First-principles data

Task: estimate the r2SCAN+rVV10 result for monoclinic Ba$_{2}$BeBiN (P2$_{1}$/m).
Answer: density 4.93 g/cc, formation energy ΔE$_{cp}$ relative to the most competing phases 191 meV/atom and cohesion energy 4.13 eV atom⁻¹

Task: estimate the DFT-r2SCAN result for cubic Mn$_{3}$GeB (Pm-3m).
Answer: V/N 13.8 A^3/atom

Q: What does DD-r2SCANH with spin-orbit coupling give for trigonal Pb$_{3}$Al$_{3}$SbSi$_{2}$O$_{14}$ (P321)?
A: The calculated bandgap energy is 5.02 eV.

Q: What does DFT-r2SCAN give for K2(N3)Br (P4/mbm)?
A: The density is 2.58 g/cc, the formation energy ΔE$_{cp}$ relative to the most competing phases is 13 meV/atom and the cohesion energy is 3.68 eV atom⁻¹.

When Sr2CuF6 (P-4b2) is measured, the density is 4.36 g/cm³ (X-ray density, X-ray powder diffraction).
Task: estimate the DFT-PBEsol result for monoclinic Sr$_{2}$CuF$_{6}$ (P2$_{1}$).
Answer: density 4.34 g/cc

Q: What does DFT-HSE06 give for orthorhombic TlHgBr$_{3}$ (Cmcm)?
A: The calculated min. direct gap is 2.63 eV.

Task: estimate the DFT-r2SCAN result for trigonal Ag$_{2}$MgTe$_{2}$ (P-3m1).
Answer: density 6.51 g/cc, formation energy ΔE$_{cp}$ relative to the most competing phases 45 meV/atom and cohesion energy 2.83 eV atom⁻¹

Q: What does DFT-r2SCAN give for YPtSi (Pnma)?
A: The density is 9.27 g/cc, the formation energy ΔE$_{cp}$ relative to the most competing phases is 8 meV/atom, the cohesion energy is 6.11 eV atom⁻¹ and the N(E$_{F}$) is 0.41 per eV per atom.

Q: What does DFT-r2SCAN give for CdSeSO7 (P-1)?
A: The V/N is 16.8 A^3/atom.

Measurements on BAsO4 (P3121) find a density of 4.004 g/cm³ (high-pressure trigonal, quartz type, calculated from X-ray cell).
Q: What does DFT-r2SCAN give for quartz-type BAsO4 (P3121)?
A: The density is 4.00 g/cc, the formation energy ΔE$_{cp}$ relative to the most competing phases is 30 meV/atom and the cohesion energy is 5.20 eV atom⁻¹.

Task: estimate the DFT-r2SCAN result for orthorhombic KCN (Pmmn).
Answer: modulus of rigidity (G) 6 GPa and elastic modulus (E) 16 GPa

Measurements on LiMgVO4 (Cmcm) find a band gap of 3.43 eV (powder, UV-Vis diffuse reflectance).
Q: What does r2SCAN+rVV10 give for orthorhombic LiMgVO$_{4}$ (Cmcm)?
A: The calculated bandgap energy is 3.77 eV.

Q: What does r2SCAN+U give for Fe2V3O8 (Cmc21)?
A: The maximum local magnetic moment is 3.78 μB and the J$_{s}$ is 0.00 T.

Q: What does DFT-r2SCAN give for rhombohedral NiIrZnAl (R3m)?
A: The V/N is 12.7 A^3/atom.

Q: What does HSEsol give for chalcopyrite AgGaS$_{2}$?
A: The magnetization M is 0.00 μ_B/atom.

Task: estimate the DD-r2SCANH with spin-orbit coupling result for cubic Pb$_{2}$GaSbO$_{6}$ (Fm-3m).
Answer: calculated bandgap energy 2.97 eV

Task: estimate the DFT-r2SCAN result for orthorhombic FeCo$_{2}$Ni$_{2}$Al$_{3}$ (Fmmm).
Answer: density 6.63 g/cc, cohesion energy 4.78 eV atom⁻¹ and N(E$_{F}$) 0.316 per eV per atom

Task: estimate the DFT-HSE06 result for tetragonal CsNpO$_{4}$ (P4/mmm).
Answer: calculated bandgap energy 2.47 eV

Task: estimate the PET-MAD result for tetragonal LuScPt$_{2}$In (P4$_{2}$/mnm) (temperature: 1200).
Answer: difference between the highest and lowest coefficients of linear thermal expansion along the lattice axes over 300–1200 K, from molecular dynamics with a universal machine-learning interatomic potential 14.2 ppm/°C

Q: What does diffusion Monte Carlo on cohesion (with LDA's fixed nodes) give for orthorhombic LiBO$_{2}$ (Pna2$_{1}$)?
A: The DMC atomization energy per atom is 5.95 eV atom⁻¹.

Measurements on CuScS2 (P3m1) find a band gap of 2.05 eV (powder, diffuse reflection spectroscopy).
Q: What does HSEsol give for tetragonal CuScS$_{2}$ (I-42d)?
A: The calculated bandgap energy is 2.16 eV.

Q: What does DFT-PBE give for tetragonal Ca$_{5}$Os$_{2}$N$_{6}$ (I4/mmm)?
A: The ΔE$_{f}$ is -0.54 eV atom⁻¹.

Task: estimate the DFT-r2SCAN result for Th3P4-type Gd$_{3}$S$_{4}$.
Answer: V/N 21.2 A^3/atom

Task: estimate the DFT-r2SCAN result for hexagonal CaGaAl (P-6m2).
Answer: V/N 22.8 A^3/atom